Computed values

SCAN gives arsenic replacing sulfur (site 1 of 2) in a sheet of Hf₃S₅Se (20% As) (remark: doubtful: the moment doesn't fit the electron count, so bands are partly filled on this k-mesh) a computed widest band gap in the vicinity of the Fermi level of 0.461 eV and a computed highest occupied to lowest unoccupied eigenvalue gap of 0.000 eV.
DFT (PBEsol) predicts that nitrogen replacing oxygen (site 3 of 3) in SiO₂ in Ima2 (6.25% N) has a computed widest band gap in the vicinity of the Fermi level of 4.057 eV and a computed highest occupied to lowest unoccupied eigenvalue gap of 0.704 eV. In experiments on undoped SiO2 (quartz, P3121), the band gap is 9.0 eV (approximate).
DFT (PBEsol) gives a neutral vacancy on the tellurium sublattice (site 1 of 2) in Li₂NaKTe₂ in Pmma (24-atom cell) a computed widest band gap in the vicinity of the Fermi level of 0.917 eV and a computed highest occupied to lowest unoccupied eigenvalue gap of 0.298 eV.
MS2 predicts that a neutral vacancy on the tin sublattice in SnSi₅ in I4̄m2 (30-atom cell) has a computed widest band gap in the vicinity of the Fermi level of 0.429 eV and a computed highest occupied to lowest unoccupied eigenvalue gap of 0.429 eV.
DFT (PBE) predicts that a neutral vacancy on the germanium sublattice (site 1 of 3) in Ge₃Si₃N₈ in Pm (28-atom cell) has a computed widest band gap in the vicinity of the Fermi level of 2.579 eV and a computed highest occupied to lowest unoccupied eigenvalue gap of 0.000 eV.
DFT (PBE) gives zinc replacing gallium in AlGaIn₂O₆ in R3 (1 in 4) a computed widest band gap in the vicinity of the Fermi level of 1.872 eV and a computed highest occupied to lowest unoccupied eigenvalue gap of 0.000 eV.
HSE06@PBE predicts that AlAs in Cmc2₁ (under -1% of biaxial strain in the (10-10) plane) has a computed widest band gap in the vicinity of the Fermi level of 2.254 eV and a computed highest occupied to lowest unoccupied eigenvalue gap of 2.254 eV. In experiments on unstrained AlAs (F-43m), the band gap is 2.13 eV (indirect).
HSE06@PBE gives W2SSe3 in P3m1 a computed widest band gap in the vicinity of the Fermi level of 1.277 eV and a computed highest occupied to lowest unoccupied eigenvalue gap of 1.277 eV.
HSE06@PBE gives tungsten replacing tantalum in zircon-type BTaO₄ (1 in 6) a computed widest band gap in the vicinity of the Fermi level of 2.856 eV, a computed highest occupied to lowest unoccupied eigenvalue gap of 2.213 eV, a total magnetic moment per cell of 1 Bohr magnetons and a largest atomic spin magnetic moment of 0.673 Bohr magnetons.
HSE06 hybrid DFT predicts that antimony replacing tellurium in Mo₂Se₃Te in P3m1 (1 in 4) has a computed widest band gap in the vicinity of the Fermi level of 0.700 eV and a computed highest occupied to lowest unoccupied eigenvalue gap of 0.000 eV. Experiment gives Mo2Se3Te (alloy, P63/mmc) an optical gap of 1.42 eV (1 layer, photoluminescence peak).
HSE06@PBE predicts that Cs substituting for K (site 2 of 3) in K3SbO4 in P2/c (1 in 12) has a computed widest band gap in the vicinity of the Fermi level of 3.508 eV and a computed highest occupied to lowest unoccupied eigenvalue gap of 3.508 eV.
DFT-LDA predicts that a neutral vacancy on the sulfur sublattice (site 1 of 2) in In₂Cu₂S₃Se in C2 (32-atom cell) has a computed widest band gap in the vicinity of the Fermi level of 0.320 eV and a computed highest occupied to lowest unoccupied eigenvalue gap of 0.320 eV. When CuInSe0.5S1.5 (alloy, I-42d) is measured, the band gap is 1.33 eV (film, 295 K, optical transmission).